DFT results

| crystal | space group | system | theory | computed band gap [eV] | expt. |
|---|---|---|---|---|---|
| MgCd2Hg2O5 | P1 | - | ωB97X | 5.32 | - |
| Ba3SrTa2O9 | P-3m1 | - | AM05 | 3.51 | - |
| Ag2ZnO4 | I41/a | on the lattice of Ag2CdO4 | HSE06 | 2.16 | - |
| AlSn3Cu2 | Fmm2 | - | r2SCAN+SOC | 0.00 | - |
| Sr5MgS6 | C2/m | - | PBEsol | 2.37 | - |
| Ba2Ag2AsSb | P-6m2 | - | B3LYP | 0.57 | - |
| La2O | P4/mmm | - | HSE06 | 0.00 | - |
| NaInZrF6 | P312 | on the lattice of NaInTiF6 | GW (G₀W₀@HSE06) | 7.31 | - |
| MgB2C2 | Pnnm | - | GLLB-SC | 2.51 | - |
| YPt2Al | P63/mmc | - | PBEsol | 0.00 | - |
| Cd3SeC3 | P-6m2 | on the lattice of Ca3SeC3 | PBEsol | 0.00 | - |
| HfV2S4Se2 | P-3m1 | on the lattice of HfZr2S4Se2 | rVV10 | 0.00 | - |
| NaNbS3 | R-3 | - | HSE06 | 2.11 | - |
| Nb3Mo | C2/m | - | SOGGA | 0.00 | - |
| HfTa2W3 | Cmm2 | - | HSE06 | 0.00 | - |
| GaAlBP3 | P3m1 | - | HSE06 | 1.70 | - |
| zinc-blende MgSe | F-43m | +2.25% biaxial strain in the (111) plane, other dimensions held | DD-r2SCANH | 4.16 | unstrained MgSe (zincblende, F-43m): band gap = 4.0 eV |
| wurtzite boron nitride | - | - | PBEsol+D3(BJ) | 4.93 | BN (hexagonal, P63/mmc): band gap = 6.0 eV |
| lanthanum orthoniobate | I41/a | +0.8% biaxial strain in the (001) plane | HISS | 6.71 | unstrained LaNbO4 (monoclinic fergusonite, C2/c): band gap = 4.35 eV (powder, UV-vis diffuse reflectance) |
| TiSnPtSe6 | P312 | at 6 GPa | r2SCAN0 | 1.00 | - |
| Cu2SiS3 | Cmc21 | -1% uniaxial strain along [100] | LDA | 1.17 | unstrained Cu2SiS3 (Cc): band gap = 2.56 eV (powder) |
| K2PbBr4 | C2/m | - | evGW0@r2SCAN | 4.82 | - |
| InSCl | R3m | - | PBEsol+D3(BJ) | 1.71 | - |
| Ca2SnGeTe4 | P2/m | - | evGW0@r2SCAN | 1.75 | - |